DFT results

formula	symmetry	case	functional	remark	result	expt.
tetragonal PTO	P4mm, no. 99	-	HSE06+BSE	-	median energy of the optical transitions 6.364 eV	-
Ba2 Br1 C1 I1 N1 P1	Pm, no. 6	2/2 superlattice	LDA	-	volume 30.1 Å³ per atom	-
Cl6 Cu1 In1 Rb2	Fm-3m, no. 225	-	PBEsol	-	energy of formation -1.39 eV per atom	-
Nb6 S1 Te1	P-3, no. 147	3/3 superlattice	PBEsol	-	calculated band gap 0.00 eV	-
Cr1 Mn1 S4	P-6m2, no. 187	1/1 superlattice	rev-vdW-DF2	-	volume 16.1 Å³ per atom	-
S2 Se1 Te1 Zn4	I-4, no. 82	1/1 superlattice	HSE06	-	energy of formation -0.81 eV per atom	-
Pd1 Ta1	P4/nmm, no. 129	-	PBEsol	-	volume 16.1 Å³ per atom	-
zinc-blende GeC	F-43m	-	GW (G0W0@HSE06)	-	calculated band gap 2.53 eV	-
Co2 Nb1 Pt2 Ru2 Ta1	Pmmm, no. 47	1/1 superlattice	MACE-MPA-0 (machine-learned potential)	-	shear modulus (Hill average) 134.7 GPa; Young's modulus (Hill average) 346.9 GPa; Poisson's ratio (Hill average) 0.288; longitudinal speed of sound in a polycrystal 5.645 km/s; transverse speed of sound in a polycrystal 3.079 km/s; elastic Debye temperature 420.4 K	-
Hf2InC	R-3m	-	r2SCAN	-	volume 17.6 Å³ per atom	-
Cu2 Ge1 Zn2	P-3m1, no. 164	-	optB88-vdW	-	density of states within about 0.4 eV of the Fermi level 0.242 states/eV per atom	-
Ba2Sr2Hg3Ga	Pmm2	1 + 1 superlattice	rMS-RPBEl	-	density of states within about 0.4 eV of the Fermi level 0.828 states/eV per atom	-
C6 Mo1 Si3 V1 W1	P3m1, no. 156	2/2 superlattice	PET-MAD-S 1.6 (machine-learned potential)	-	volume 11.3 Å³ per atom	-
Co1 Ta1 Ti1 W1	F-43m, no. 216	-	r2SCAN	-	density of states within about 0.4 eV of the Fermi level 0.566 states/eV per atom	-
indium(I) oxide (In2O)	-	2D sheet, bilayer, 180° twist, In on top of In	LDA	-	calculated band gap 0.00 eV	-
Ta6RhSb	Pm-3	1 + 1 superlattice	PBEsol	-	density of states within about 0.4 eV of the Fermi level 1.046 states/eV per atom	-
tin(IV) selenide (SnSe2)	I-42d, no. 122	-	GW (G0W0@HSE06)	-	calculated band gap 2.84 eV	SnSe2 (CdI2 type (C6), P-3m1): band gap = 1.0 eV (indirect)
MoWN2	P-6m2	2 + 2 superlattice	MGGAC	-	density of states within about 0.4 eV of the Fermi level 0.545 states/eV per atom	-
Pb1 Se2 Zn1	-	2D sheet, 2L, θ = 180°, Se-over-hollow registry	PBEsol	doubtful	work function 2.78 eV	-
Au1 Zn3	I4/mmm, no. 139	-	PBEsol	-	volume 14.6 Å³ per atom	Au1 Zn3 (Pm-3n): volume = 15.43 Å³/atom (diffraction)
In2 Li1 Sn1 Sr1	I4mm, no. 107	-	HSE06	-	density of states within about 0.4 eV of the Fermi level 0.167 states/eV per atom	-
In3Ga3As2Sb4	C222	1 + 1 superlattice	SOGGA	doubtful: it includes the strain energy of another functional's geometry	energy of formation 0.01 eV per atom	-
N1 Y3 Zn1	Pm-3m, no. 221	-	HSE06	doubtful: it includes the strain energy of another functional's geometry	energy of formation -0.90 eV per atom	-
Ta1 V4 Zr1	F-43m, no. 216	1/1 superlattice	LDA	-	energy of formation -0.01 eV per atom	-
Cr4 Nb1 Ta1	F-43m, no. 216	-	r2SCAN	-	density of states within about 0.4 eV of the Fermi level 0.989 states/eV per atom	-
Cu3Au-type Pt3Sn	-	-	rMS-RPBEl	doubtful: it includes the strain energy of another functional's geometry	energy of formation -0.40 eV per atom	formation enthalpy = -200 kJ/mol (give or take 0.022, at 298 K, by direct calorimetry)
YGaSi2	P4/mmm	-	r2SCAN	-	volume 18.3 Å³ per atom	-
Ti3Pt	Pm-3n	-	vdW-DF3-opt1	doubtful: it includes the strain energy of another functional's geometry	energy of formation -0.67 eV per atom	-
Au1 Pd1	Fd-3m, no. 227	2/2 superlattice	PBEsol	-	volume 16.0 Å³ per atom	-
Cd2 S1 Se4 Te1	C2/m, no. 12	1/1 superlattice	r2SCAN	-	volume 24.8 Å³ per atom	-
Ti3 Zn1	Pm-3m, no. 221	-	r2SCAN	-	volume 16.0 Å³ per atom	-
Ca2 Cu1 Ni3 Si2	P3m1, no. 156	-	SevenNet-0 (machine-learned potential)	-	shear modulus (Hill average) 28.94 GPa; Young's modulus (Hill average) 75.40 GPa; elastic constant C11 158.9 GPa; elastic constant C12 69.60 GPa; elastic constant C13 27.36 GPa; elastic constant C33 71.08 GPa	-